Calculated properties

Calculations on Li2Zn6Al15TaO32 in R-3m, no. 166 with r²SCAN yield a formation energy from the elements of -2.9 eV atom⁻¹. With Boltzmann transport at a constant relaxation time (r²SCAN's bands fitted to HSE06's, with spin-orbit coupling), we obtain for Heusler Ru2TaAl in Fm-3m, no. 225 (temperature: 300, bands: hse06, doping: 20) a p-type Seebeck coefficient S (CRTA, p = 10²⁰ cm⁻³, T = 300 K) of 88 uV/K, a hole conductivity effective mass m*c (p = 10²⁰ cm⁻³, T = 300 K) of 0.33 m0, a Fermi surface complexity factor at 300 K for a hole concentration of 10²⁰ cm⁻³ of 2.9, a maximum p-type power factor at 300 K (τ = 10 fs) of 6.9 μW/(cm K²), a maximum p-type power factor along the best axis at 300 K (τ = 10 fs) of 6.9 μW/(cm K²) and a ratio of the maximum p-type power factor along the best axis to the worst-axis power factor at the same carrier concentration and 300 K of 1.0. With HSE, we obtain for RuSbI in P213 a calculated E_gap of 1.0 eV. Calculations on Ni3Cu2 in C2/m, no. 12 with GGA-PBEsol yield a bulk modulus K of 203 GPa. With r²SCAN, we obtain for Th3Ni3Sb4 in I-43d, no. 220 a clamped-ion permittivity ε∞ computed with the r2SCAN functional of 23.41. With GGA-PBEsol, we obtain for Ta5Tl2Te2 in I4/mmm a formation energy from the elements of -0.1 eV atom⁻¹. Calculations on CsRb2VSe3S in Pnma, no. 62 with r²SCAN+rVV10 yield a bulk modulus K of 20 GPa. With r²SCAN, we obtain for Rb12Zn17GeS24 in C2, no. 5 a formation energy from the elements of -1.1 eV atom⁻¹. With PBEsol ΔSCF, scaled to measurement, we obtain for Gd3Al5O12 (GAG) in Ia-3d, no. 230 an estimated lowest 4f→5d absorption energy of Ce³⁺ of 2.56 eV. With the study of adsorption in HSE06 (starting from r²SCAN's structures), we obtain for a (100) slab of LiMg4RhF12 in I41md, no. 109 an adsorption energy E_ads of CO calculated with the HSE06 hybrid functional of -2.30 eV. Calculations on PaPd6Pb in P4/mmm, no. 123 with r²SCAN yield a total magnetic moment per atom of 0.0 Bohr magnetons per atom. With r²SCAN+rVV10, we obtain for ZnInGa2As3Te in Cmc21, no. 36 a calculated E_gap of 0.8 eV.